- Ba3CdP2O in P4/mmm: SevenNet-l3i5 (machine-learned potential) volume 32.7 A^3/atom
- ordered Ta1.5Nb0.5O5 in Pmm2, uniaxially strained by +3% along [001]: PBE electron band mass 0.61 m_0
- TiN, shear strain of +1.8% between the [110] and [001] directions: GFN1-xTB (tight binding) (remark: without LO-TO splitting) highest phonon wavenumber at q = 0 (without LO–TO splitting) 289 cm-1
- CoNi3Mn4O12 in C2/m: r²SCAN maximum site-projected spin moment 2.890 Bohr magnetons
- Sr2BiTaO6 in P4/mmm: LDA volume 14.7 A^3/atom
- ordered Ga0.75Al0.25N in P-43m: GW (G0W0 from PBEsol) theoretical smallest direct gap 3.678 eV [lab value: Ga0.75Al0.25N (alloy, P63mc): band gap = 3.95 eV (film, 106 nm, 300 K, spectroscopic ellipsometry)]
- 51R-SiC in R3m, uniaxially strained by +1.5% along [0001]: r²SCAN avg. transverse strain εT -0.111 %
- ZrNbMo2N4 in P2/m: PBEsol DOS within ~0.2 eV of EF 0.320 states/eV per atom, shear modulus (VRH average) 217.2 GPa, E_VRH 534.3 GPa
- Fe6Al2SnSi3 in P3m1: PBEsol D_calc 5.920 g/cm³, average nearest-neighbor distance 2.391 Å, lattice constant a 4.991 Å, lattice constant c 7.696 Å, mean Al-site bond distance (CN = 6) 2.473 Å
- Nb6AlSb in Pm-3: WC (remark: doubtful: it includes the strain energy of another functional's geometry) enthalpy of formation -0.24 eV atom⁻¹
- Cs2Pb2Cl3I3 in Pmm2, at 0.5 GPa: PBE lattice constant a 5.991 Å, lattice parameter b 8.473 Å, lattice constant c 8.639 Å, D_calc 4.420 g/cm³, average nearest-neighbor distance 3.108 Å, shortest I–X distance (X in the first shell) 3.071 Å
- PtWO4 in P2/c: PBEsol DOS within ~0.4 eV of EF 0.392 states/eV per atom